Computed values

According to GGA-PBEsol, Sn8Ge4Pb3Si [Pm] has a formation energy from the elements of 0.14 eV per atom.
At the HSE level, a (010)-oriented α-osmium tetraphosphide surface (9.3 Å film) shows a calculated minimum vertical band gap of 1.011 eV. Measurements on bulk OsP4 (h, triclinic, P-1) find a band gap of 0.6 eV (powder, 450 to 500 K, thermal gap, twice the resistivity activation energy, resistivity vs temperature).
According to rev-vdW-DF2, a (100)-oriented BaCuSi surface [P4/nmm] (10.4 Å film) (remark: doubtful: it includes the strain energy of another functional's geometry) has a surface energy per unit area of 0.77 J/m².
At the GGA-PBEsol level, a neutral Ag_{i} center in RbAgInCl6 [C2] (27-atom cell) shows a maximum host-atom displacement of 0.461 angstrom.
According to r²SCAN, MnFeCo2Ni4 [P4/mmm] has a density of states within about 0.4 eV of the Fermi energy of 0.638 states/eV per atom, a DOS spin polarization near E_F of -54.28 % and a maximum atom-resolved spin moment of 3.561 Bohr magnetons.
At the GGA-PBEsol level, CaTlSbCl6 [P312] shows a calculated E_gap of 2.99 eV.
At the GGA-PBEsol level, In substituting for Ge in a sheet of GeS (1 in 16) (remark: doubtful) shows an electron affinity (EA) of 5.24 eV.
According to HSE12s, a (10-11)-oriented Mo2Al surface [P-3m1] (11.0 Å film) (remark: doubtful: it includes the strain energy of another functional's geometry) has a surface energy per unit area of 2.73 J/m².
At the HSE level, a (100)-oriented BaIr2BAs surface [I4mm] (7.9 Å film) (remark: doubtful: it includes the strain energy of another functional's geometry) shows a surface energy per unit area of 1.28 J/m².
At the HSE level, a (001)-oriented Fe5Ni6Ge surface [Immm] (5.2 Å film) (remark: doubtful: the cells may be in different spin or electronic states, so their differences needn't come from the stated change) shows a net magnetization of 1.68 μB per atom.
At the r²SCAN level, a (110)-oriented Hf2PdCu surface [P4/mmm] (6.9 Å film) shows a density of states within about 0.2 eV of the Fermi energy of 1.302 states/eV per atom.
At the WC level, AlGaS2Se [Cc] (remark: doubtful: it includes the strain energy of another functional's geometry) shows an excess enthalpy over a mechanical mixture of I41md Ga2S2Se and I41md Al2S2Se of 1.920 meV/atom.
According to GGA-PBEsol, the (010) surface of Nb5V [C2/m] (20.4 Å film) has a calculated E_gap of 0.00 eV.
According to GGA-PBEsol, Ni2AlP [P2_1/c] has a bulk modulus B of 167 GPa.
At the optB86b-vdW level, a neutral O_{i} center in CaZn4Ge3 [P4/mmm] (32-atom cell, from the pure elements) (remark: doubtful: it includes the strain energy of another functional's geometry) shows a formation energy E_f of -0.89 eV.
According to HSE, an I_{Te} center in LaBiTe [P4/nmm] (1 in 8) has a calculated electronic gap between occupied and empty levels of 0.000 eV.
At the GGA-PBEsol level, a (100)-oriented MgYAl4 surface [Immm] (11.2 Å film) shows a work function of 4.05 eV.
According to vdW-DF-cx, LaYScAlO6 [R3] (remark: doubtful) has an electron band mass of 0.99 m₀.
According to PET-OMat-S (machine-learned potential), a Hg_{Al} center (site 1 of 2) in ordered Ga0.25Al0.75P [Pmm2] (1 in 12) has a ΔE_sub of 2.16 eV.
According to r²SCAN, a (110)-oriented Ti2VFe surface [P4/mmm] (8.3 Å film) has a work function of 4.19 eV.
According to PET-OMat-S (machine-learned potential), CoNiB [Fdd2] has a Hill-averaged shear modulus G_H of 76.59 GPa, an E_Hill of 206.3 GPa, a ν_H of 0.347, a v_L (polycrystal) of 6.571 km s⁻¹, a transverse wave speed c_T in a polycrystalline solid of 3.182 km s⁻¹ and a θ_D from elastic constants of 504.5 K.
According to HSE, a slab model of the (110) surface of Au8Sb (about 13 Å thick, with Cu for the outermost Au) has a work function of 4.11 eV.
According to EV93, a (110)-oriented Cu2SiS3 surface [Cmc2_1] (10.9 Å film) has a calculated minimum vertical band gap of 1.759 eV. Experiment gives bulk Cu2SiS3 (Cc) a band gap of 2.56 eV (powder).
According to HSE, a slab model of the (10-11) surface of IrPd2Sn4 (about 11 Å thick (on the ordered crystal's own axes), with Ge for the outermost Sn) has a density of states within about 0.2 eV of the Fermi energy of 0.313 states/eV per atom.
According to LDA, BaMg2PNO8 [P3] has an electron band mass of 0.51 m₀.
According to HSE, a Mn_{Sn} center in Ti5Sn3 [P6_3/mcm] (1 in 12) has a density of states within about 0.4 eV of the Fermi energy of 0.531 states/eV per atom.
At the r²SCAN level, a Ti_{Fe} center in ferric oxide [R-3c] (1 in 16) shows a DOS spin polarization near E_F of -95.37 %, a total magnetization of the cell of 54 Bohr magnetons and a maximum atom-resolved spin moment of 3.962 Bohr magnetons.
At the HSE level, FrKI2 [R-3m] shows a unit cell dimension a of 5.312 angstrom, a unit-cell edge length c of 26.40 angstrom, a ρ of 3.984 g/cc, a mean distance to the closest neighbouring atom of 3.706 angstrom and a shortest interatomic distance of 3.633 angstrom.
According to rVV10, a sheet of Sn2GeS2Se4 [C2/m] (1 layer) has a calculated minimum vertical band gap of 0.338 eV.
According to MACE-MPA-0 (machine-learned potential), In2Ga3Al2N7 [Cm] has a bulk modulus B of 152 GPa.
According to GGA-PBEsol, a neutral H_{i} center in TaSi2C3 [I-4m2] (30-atom cell, from the pure elements) has a formation energy E_f of 0.31 eV.
At the GGA-PBEsol level, a Ti_{Zr} center in WC-type zirconium monotelluride (1 in 18) shows a density of states within about 0.4 eV of the Fermi energy of 0.272 states/eV per atom.